DFT results

Formula & Space group & Case & Theory & Remark & Computed band gap [eV] & measured \\
\hline
Ga₂TeSe & No. 160 & two-dimensional (2D) nanosheet, 2-layer & r²SCAN+D3(BJ) & - & 1.36 & GaTe0.5Se0.5 (alloy, monoclinic, C2/m): band gap 1.8 eV (nanostructure, photoluminescence) \\
magnesium metagermanate ilmenite & - & - & DFT (LDA) & - & 4.20 & MgGeO3 (Pbca): optical gap 5.68 eV (polycrystal, 295 K, diffuse reflectance) \\
GaAlSbAs & Cm & - & hybrid DFT (HSE06) & - & 0.96 & - \\
Y₃C₂I & No. 164 & (112̄0) slab, film thickness 3.7 Å & DFT (r2SCAN) & doubtful: the gap is so narrow that the bands may be crossed or inverted & 0.12 & - \\
Li₄ICl₃ & No. 221 & - & DFT (PBE) & - & 5.26 & - \\
plumbous fluoride & - & (001)-oriented slab, thickness ≈ 8 Å, Sr substituted for the outermost Pb & hybrid DFT (HSE06) & - & 5.90 & - \\
nickel monosilicide & No. 59 & (1 1 0) slab, film thickness 11.0 Å & DFT (PBEsol) & - & 0.00 & bulk NiSi (Pnma): band gap 0 eV (a metal, no gap) \\
YScO3 & P21/m & (010) surface, 3.7 Å film & GLLB-SC & - & 7.23 & YScO3 (phase not stated): band gap 5.8 eV (film, co-sputtered on Ge) \\
3R-MoSSe & No. 160 & two-dimensional (2D) nanosheet, 1 ML & DFT (LDA) & - & 1.68 & MoSSe (P3m1): optical gap 1.78 eV (film, 1 layer, 0 K, photoluminescence of the neutral exciton) \\
In6Se3Te2S & Cm & sheet, 1 layer & HSE06@PBE & - & 2.25 & - \\
silver indium ditelluride & No. 122 & - & DFT (PBE) & doubtful: the gap is so narrow that the bands may be crossed or inverted & 0.03 & band gap 0.96 eV (chalcopyrite) \\
LiOH & P4/nmm & sheet, 3 layers & GLLB-SC & - & 8.50 & - \\
Si₂CGe & No. 160 & - & revPBE+D3(BJ) & - & 0.00 & - \\
Ga4AlP5 & Imm2 & - & DFT (PBEsol) & - & 1.53 & - \\
Sb₄S₃Se₃ & No. 26 & - & HSE06@PBE & - & 1.33 & Sb4S3Se3 (alloy, Pnma): band gap 1.33 eV (nanostructure, optical absorption) \\
Ga₃P₂As & No. 156 & (112̄0) slab, film thickness 7.8 Å & HSE06@PBE & - & 1.77 & - \\
Zn₆MoWN₈ & No. 6 & - & HSE06@PBE & - & 3.68 & - \\
TiMoS₂Te₂ & No. 156 & - & DFT (LDA) & - & 0.00 & - \\
In2SeS & R3m & sheet, 3 layers & r²SCAN+D4 & - & 1.39 & - \\
MgCdSe₂ & No. 122 & (1 1 0) slab, film thickness 12.7 Å & PBE0@PBE & - & 3.47 & - \\
LiAg3Cl4 & C2/m & - & MS2 & - & 1.75 & - \\
Pd₂AgSn₂ & No. 156 & (112̄0) slab, film thickness 8.9 Å & DFT (r2SCAN) & - & 0.00 & - \\
In₂Ga₃AsN₄ & No. 1 & - & HSE06+D3(BJ) & - & 1.21 & - \\
Ga₄AlPAs₄ & No. 119 & (1 0 0) slab, film thickness 6.0 Å & hybrid DFT (HSE06) & - & 0.80 & - \\
FeCoSi4 & R-3m & (11-20) surface, 3.8 Å film & DFT (r2SCAN) & doubtful & 0.00 & - \\
RbInTe₂ & No. 140 & (1 0 1) slab, film thickness 11.3 Å & HSE06@PBE & - & 2.10 & - \\
2H-elemental silicon & - & - & HSE06@PBE & - & 1.01 & band gap 1.2 eV (4-layer polytype, optical transmission) \\
InNbO4 & P2/c & (001) surface, 10.4 Å film & HSE06@PBE & - & 4.31 & - \\
CsI & - & (110) film, about 11 Å thick & r²SCAN+D4 & - & 4.12 & - \\
SnSiO₄ & No. 113 & - & DFT (PBEsol) & - & 1.98 & - \\
Pb2STe & P3m1 & (11-20) surface, 8.6 Å film & HSE06@PBE & - & 1.02 & - \\
CsNaPdI₂Br₄ & No. 119 & - & rev-vdW-DF2 & - & 0.00 & - \\